HSE06+D3 predicts that CdAsO2F [P1] has a formation energy per atom of -1.47 eV/atom.

PBE gives C40 CrSi2 [P6222] a mean atomic volume of 11.9 Å³ per atom. Measurements on CrSi2 (P6222) find a volume of 12.02 Å³/atom (diffraction).